Simulation summary

Q: What does LDA give for epsilon-indium(II) selenide (+0.5% [11$\bar{2}$0] uniaxial strain)?
A: The average volume per atom is 27.9 A^3/atom.

Task: estimate the HSE06 result for LiCuSc2S4 (space group I-42m) (on the lattice of LiCuSc2Se4).
Answer: minimum optical phonon frequency ω$_{min}$ at the Γ point (imaginary modes negative) 59.80 1/cm

Q: What does r2SCAN-L give for scheelite yttrium orthoniobate (under biaxial strain of +0.8% in the (001) plane)?
A: The average volume per atom is 12.5 A^3/atom.
In the lab, unstrained YNbO4 (C2/c) shows a volume of 12.22 Å³/atom (diffraction).

Q: What does mBEEF give for CoCuNiTa (space group #47)?
A: The D(E) averaged from about 0.2 eV below to about 0.2 eV above E$_{F}$ is 1.258 states/eV per atom and the Fermi velocity averaged over the Fermi surface is 1.992 10⁵ m/s.

Q: What does r²SCAN give for ordered MnAs$_{2.5}$P$_{1.5}$ (space group #1)?
A: The max. Γ phonon freq. (computed cell) is 416.3 1/cm and the ΔH$_{mix}$ relative to MnP$_{4}$ (P$\bar{1}$) and MnAs$_{4}$ (P$\bar{1}$) is 48.22 meV/atom.

Q: What does HSE06 give for Te (tellurium) (space group #148) (at 1.5 GPa)?
A: The minimum optical phonon frequency ω$_{min}$ at the Γ point (imaginary modes negative) is 66.41 1/cm.

Task: estimate the HSE06+D3(BJ) result for skippenite (Bi2Se2Te) (space group R-3m).
Answer: average volume per atom 28.9 A^3/atom
Experiment gives it a volume of 29.43 Å³/atom (diffraction).

Task: estimate the r²SCAN result for CoHfNiZr (space group #38).
Answer: theoretical band-gap energy 0.00 eV

Task: estimate the PBEsol result for GePbSeTe (space group #160).
Answer: hole effective mass (harmonic mean over directions) 0.118 m_e, shear modulus (VRH average) 27.20 GPa, modulus of elasticity (Hill average) 67.49 GPa, C11 89.34 GPa and C12 21.76 GPa

Task: estimate the vdW-DF2 result for Ag$_{3}$Na$_{3}$Sb$_{2}$ (space group #166) (+2% [0001] uniaxial strain).
Answer: theoretical minimum direct energy gap 0.762 eV

Q: What does DD-PBE0 give for NiAs-type baria (space group #194)?
A: The theoretical minimum direct energy gap is 4.498 eV.
As measured, BaO (NaCl type, Fm-3m) has a smallest direct gap of 3.98 eV (single crystal, 2 K, direct gap at X point).

Q: What does PET-OMat-S (machine-learned potential) give for Al$_{3}$CuTi$_{2}$ (space group #6)?
A: The minimum optical phonon frequency ω$_{min}$ at the Γ point (imaginary modes negative) is 64.11 1/cm.

Task: estimate the PBEsol result for AlCo$_{2}$Si$_{2}$ (space group #164) (under biaxial strain of +3% in the (0001) plane).
Answer: minimum optical phonon frequency ω$_{min}$ at the Γ point (imaginary modes negative) 189.2 1/cm

Task: estimate the HSE06 result for IrTi$_{5}$ (space group #65).
Answer: enthalpy of formation -0.39 eV atom⁻¹

Task: estimate the HSE06 result for AgPtTi$_{4}$ (space group #65) (remark: doubtful: it relaxed to a cell whose proportions differ from the given one's by over 8%; without LO-TO splitting).
Answer: top zone-centre optical mode 321 1/cm

Q: What does AM05 give for ordered ZnSnSe$_{1.5}$Te$_{0.5}$ (space group #8)?
A: The hole effective mass (harmonic mean over directions) is 0.246 m_e.

Q: What does PBEsol give for AgAs$_{2}$AuO$_{4}$ (space group #6)?
A: The average volume per atom is 14.2 A^3/atom.

Task: estimate the BEEF-vdW result for SC16 gallium monoarsenide (space group #205).
Answer: average volume per atom 22.4 A^3/atom
Experiment gives GaAs (F-43m) a volume of 22.59 Å³/atom (diffraction).

Q: What does PBEsol+D3 give for AuCs$_{2}$H$_{5}$ (space group #107)?
A: The elastic-constant Debye temperature T$_{D}$ is 129.4 K.

Task: estimate the SCAN+rVV10 result for CuMgZn (space group #107).
Answer: D(E) averaged from about 0.2 eV below to about 0.2 eV above E$_{F}$ 0.230 states/eV per atom and Fermi velocity averaged over the Fermi surface 11.77 10⁵ m/s

Q: What does r²SCAN give for AlGaNP (space group #160) (remark: without LO-TO splitting)?
A: The top zone-centre optical mode is 684 1/cm.

Q: What does BEEF-vdW give for ordered Hg$_{0.5}$Cd$_{0.5}$S$_{0.5}$Se$_{0.5}$ (space group #186)?
A: The average volume per atom is 29.2 A^3/atom.

Task: estimate the BEEF-vdW result for Ba2CaWO6 (space group Fm-3m).
Answer: theoretical minimum direct energy gap 2.892 eV
In experiments on Ba2CaWO6 (I4/m), the optical gap is 3.6 eV (at room temperature, from the onset of optical absorption).

Q: What does r²SCAN give for AgHgPS4 (space group Pc)?
A: The lattice parameter a is 6.319 angstrom, the lattice constant b is 6.487 angstrom, the unit-cell edge length c is 9.835 angstrom, the ρ is 4.968 g/cm³, the mean NN distance is 2.202 angstrom and the ∠(a, c) of the conventional cell is 129.2 deg.